{"formula": "Na4 O4 Pt1", "sg": "I4/m", "xc": "DFT (r2SCAN)", "density [g/cm³]": 4.968, "mean distance to the nearest neighbour [Å]": 2.088, "lattice constant a [Å]": 7.095, "lattice constant c [Å]": 4.661, "mean distance from Na to its 4 nearest neighbours [Å]": 2.327}
{"formula": "Cl2 Rb1", "sg": "I4/mmm", "case": "selenium atom occupying a chlorine lattice site (6-fold site), 1-in-20 replacement", "xc": "r²SCAN+rVV10", "net spin moment of the cell [μB]": 1, "largest spin moment on one atom [μB]": 0.413}
{"formula": "Ir1 N1 Zr3", "sg": "Cmcm", "case": "neutral nitrogen vacancy, 30-site supercell", "xc": "DFT-PBEsol", "density of states within about 0.4 eV of the Fermi level [states/eV per atom]": 0.684}
{"formula": "In1 K1 Te2", "sg": "I4/mcm", "case": "(100) facet, film thickness 8.6 Å", "xc": "HISS+SOC", "computed smallest direct gap [eV]": 2.455}
{"formula": "Al2 Mo1 Ru3", "sg": "P4/mmm", "case": "(101) facet, film thickness 8.5 Å", "xc": "HISS", "density of states within about 0.2 eV of the Fermi level [states/eV per atom]": 0.467}
{"formula": "Br6 Cu1 Pd1", "sg": "C2/m", "case": "two-dimensional crystal, 2L", "xc": "HSE06+D3(BJ)", "electron affinity [eV]": 5.71}
{"formula": "Al3 Sc2 Zn1", "sg": "P6_3/mmc", "xc": "DFT-PBEsol", "volume [Å³/atom]": 17.3}
{"formula": "In1 La4 Zn2", "sg": "R-3m", "case": "(10-11) facet, film thickness 8.9 Å", "xc": "BEEF-vdW", "remark": "doubtful: it includes the strain energy of another functional's geometry", "surface energy [J/m2]": 0.87}
{"formula": "Cd1 Mg4 Se6 Zn1", "sg": "P2/m", "case": "neutral magnesium vacancy (site 1 of 2), 24-atom supercell, referenced to the pure elements", "xc": "DFT (r2SCAN)", "formation energy [eV]": 4.32}
{"formula": "Hf3 Mo2 Pd1", "sg": "Cmmm", "xc": "LDA (VWN)", "density of states within about 0.2 eV of the Fermi level [states/eV per atom]": 1.006}
{"formula": "Au4 Zn1", "sg": "R-3m", "xc": "PET-OMat-S (machine-learned potential)", "volume [Å³/atom]": 17.4}
{"formula": "Co4GaSe8", "sg": "F-43m", "xc": "DFT (r2SCAN)", "density of states within about 0.4 eV of the Fermi level [states/eV per atom]": 0.547}
{"formula": "La3FeAl3Si2", "sg": "P-62m", "xc": "hybrid DFT (HSE06)", "computed band gap [eV]": 0.00}
{"formula": "pyrite-type platinum pernitride", "xc": "hybrid DFT (HSE06)", "computed widest gap near the Fermi level [eV]": 2.408, "computed gap between filled and empty levels [eV]": 2.408}
{"formula": "O1 Sc6 Sn2", "sg": "P-3m1", "case": "neutral hydrogen at an interstitial site, 27-site supercell", "xc": "HISS", "density of states within about 0.4 eV of the Fermi level [states/eV per atom]": 0.736}
{"formula": "Bi1 Sc2 Te1", "sg": "R3m", "case": "neutral bismuth-on-scandium antisite defect (site 2 of 2), 28-site supercell", "xc": "HSE03", "density of states within about 0.4 eV of the Fermi level [states/eV per atom]": 0.524}
{"formula": "MgPtSn", "sg": "P-62m", "case": "(10-10) surface, 17.2 Å film", "xc": "DFT (LDA)", "remark": "doubtful", "density of states within about 0.2 eV of the Fermi level [states/eV per atom]": 0.349}
{"formula": "Ni9 Sb1 Si2", "sg": "P4/mmm", "xc": "DFT (r2SCAN)", "lattice constant a [Å]": 3.556, "lattice constant c [Å]": 10.55}
{"formula": "CaAl2O4 (monocalcium aluminate)", "sg": "P2_1/m", "experimental value": "a = 5.556, b = 3.763, c = 7.056 Å (on the paper's own axes)", "xc": "DFT (r2SCAN)", "lattice constant a [Å]": 5.559, "lattice constant b [Å]": 3.762, "lattice constant c [Å]": 7.052, "β of the conventional cell [°]": 101.4}
{"formula": "Pt3Cu2", "sg": "R-3m", "case": "(10-11) surface, 9.4 Å film", "xc": "N12", "work function [eV]": 4.90}
{"formula": "ordered Mg0.5Cd1.5SnO4", "sg": "Imm2", "case": "indium atom occupying a tin lattice site, 1-in-4 replacement", "xc": "OFR2", "remark": "doubtful", "net spin moment of the cell [μB]": 0.497, "largest spin moment on one atom [μB]": 0.105}
{"formula": "Rh2In3", "sg": "P-3m1", "case": "(0001) surface, 21.9 Å film", "xc": "WC", "density of states within about 0.2 eV of the Fermi level [states/eV per atom]": 0.548}
{"formula": "Ag1 Ga1 Pd2", "sg": "P4/mmm", "case": "(110) facet, film thickness 6.2 Å", "xc": "DFT (LDA)", "remark": "doubtful: it includes the strain energy of another functional's geometry", "surface energy [J/m2]": 1.55}
{"formula": "Co2 Fe13 Ir1", "sg": "P4/mmm", "xc": "r²SCAN+rVV10", "volume [Å³/atom]": 11.7}
{"formula": "Br3 Fr1 Mn1", "sg": "P6_3/mmc", "case": "(10-10) facet, film thickness 19.8 Å", "xc": "DFT (r2SCAN)", "remark": "not the ground state", "surface energy [J/m2]": 0.11}
{"formula": "Bi1 O1 Se1", "sg": "I4/mmm", "case": "phosphorus atom occupying an oxygen lattice site, 1-in-10 replacement", "xc": "hybrid DFT (HSE06)", "computed widest gap near the Fermi level [eV]": 1.002, "computed gap between filled and empty levels [eV]": 0.000}
{"formula": "Ta2Ni5", "sg": "Ibam", "case": "(110) surface, 11.0 Å film", "xc": "MS0", "work function [eV]": 4.48}
{"formula": "Cu1 In4 Pd2", "sg": "R-3m", "case": "(10-11) facet, film thickness 3.6 Å", "xc": "DFT-PBEsol", "surface energy [J/m2]": 0.81}
{"formula": "Br4 I2 Pb1 Th1", "sg": "Cc", "xc": "revM06", "computed band gap [eV]": 5.28}
{"formula": "Bi3Te2Se", "sg": "P-3m1", "case": "Mo substituting for Bi (site 2 of 3), 1 in 18", "xc": "HISS", "computed gap between filled and empty levels [eV]": 0.019, "net spin moment of the cell [μB]": 3, "largest spin moment on one atom [μB]": 2.536}
{"formula": "Ag1 Ca2 Zn5", "sg": "P2_1/m", "case": "neutral silver self-interstitial, 32-site supercell", "xc": "HISS", "density of states within about 0.4 eV of the Fermi level [states/eV per atom]": 0.364}
{"formula": "Ca2CrN3", "sg": "P-1", "xc": "DFT-PBEsol", "computed smallest direct gap [eV]": 0.821}